DFT results

Formula & Symmetry & System & observed & Functional & Remark & Calculated direct band gap [eV] \\
\hline
CuScSe$_{2}$ & I$\bar{4}$2d, No. 122 & - & - & DFT-PBE & - & 1.314 \\
ordered GaTe$_{0.5}$S$_{0.5}$ & R3m, No. 160 & - & - & r2SCAN+D3(BJ) & - & 0.983 \\
SbAsI$_{6}$ & R3, No. 146 & ultrathin sheet, layer number N = 1 & - & PBE0@PBE & - & 3.504 \\
HfZr$_{2}$S$_{6}$ & P$\bar{3}$m1, No. 164 & (11$\bar{2}$0) slab, slab thickness = 9.4 Å & - & r2SCAN+rVV10 & - & 0.802 \\
Cd3Zn2S3Se2 & R3m & (11-20) surface, 6.1 Å film & - & r2SCAN+D3(BJ) & - & 2.211 \\
wurtzite indium nitride & P6$_{3}$mc, No. 186 & (11$\bar{2}$0) slab, slab thickness = 3.6 Å & bulk InN (P63mc): band gap = 0.7 eV (300 K, direct) & HSEsol & - & 2.125 \\
zinc-blende HgSe & F-43m & (110) surface, 17.4 Å film & bulk HgSe (F-43m): band gap = 0.0 eV (zero-gap material) & hybrid DFT (HSE06) & - & 0.728 \\
AuPS4 & I-4 & (100) surface, 16.4 Å film & - & DFT-PBEsol & - & 0.191 \\
silica (SiO$_{2}$) & I4$_{1}$/amd, No. 141 & (100) slab, slab thickness = 5.3 Å & bulk SiO2 (P42/mnm): optical gap = 8.75 eV (single crystal, 290 K, optical absorption threshold) & PBE0@PBE & - & 6.789 \\
LaYO3 & P3m1 & (11-20) surface, 7.6 Å film & - & optB88-vdW & - & 3.002 \\
In$_{3}$NPSb & P3m1, No. 156 & (11$\bar{2}$0) slab, slab thickness = 4.0 Å & - & DFT (r2SCAN) & - & 1.692 \\
PbCdSSe & R3m, No. 160 & (11$\bar{2}$0) slab, slab thickness = 10.4 Å & - & hybrid DFT (HSE06) & - & 2.481 \\
InGa$_{2}$Se$_{2}$S & Cm, No. 8 & - & - & PBE0@PBE & - & 2.134 \\
BiGaO3 & C2/m & (001) surface, 6.9 Å film & - & DFT-PBE & - & 2.427 \\
ordered SnSe$_{1.25}$S$_{0.75}$ & Cm, No. 8 & ultrathin sheet, layer number N = 1 & - & HSE06@PBE & - & 1.658 \\
ytterbium telluride (YbTe) & - & (001)-oriented film, thickness: approx. 12 Å & - & DFT-PBEsol & 4f levels left out & 1.282 \\